When InBN2 in No. 156 (at 6 gigapascals) is calculated with PET-OMat-S (machine-learned potential), the volume is 10.4 Å³ per atom.
We ran DFT-r2SCAN on CdZnO2 in No. 115 and found that its volume is 13.9 Å³ per atom.
We ran PBE+D3(BJ) on GaBNP in No. 187 and found that its volume is 14.9 Å³ per atom.
We ran SCAN on ScVZn2 in No. 123 (non-spin-polarized) and found that its volume is 15.6 Å³ per atom.
When HfPt3Si4 in No. 6 is calculated with DFT-r2SCAN, the volume is 16.0 Å³ per atom.
When Ni3Ag2CuSn2 in No. 25 ((001) biaxial strain, ε = +2%) is calculated with DFT-PBEsol, the volume is 14.5 Å³ per atom.
When PbSi4C5 in No. 156 is calculated with GFN1-xTB (tight binding), the volume is 12.3 Å³ per atom.
When Cu2H2OS in No. 6 ((001) biaxial strain, ε = +1.6%) is calculated with optB88-vdW (remark: doubtful: it relaxed to a cell whose proportions differ from the given one's by over 8%), the volume is 11.4 Å³ per atom.
When WSi3O8 in No. 5 is calculated with MACE-MPA-0 (machine-learned potential), the volume is 17.4 Å³ per atom.
When AlSb (F-43m) is measured, the volume is 28.86 Å³/atom (diffraction). We ran DFT-PBE on AlSb in F-43m and found that its volume is 30.3 Å³ per atom.
We ran SevenNet-0 (machine-learned potential) on Cr4CN3 in No. 65 (remark: doubtful: it relaxed to a cell whose proportions differ from the given one's by over 8%) and found that its volume is 8.7 Å³ per atom.
We ran DFT-PBEsol on Sn2Ge5Si in No. 156 and found that its volume is 25.2 Å³ per atom.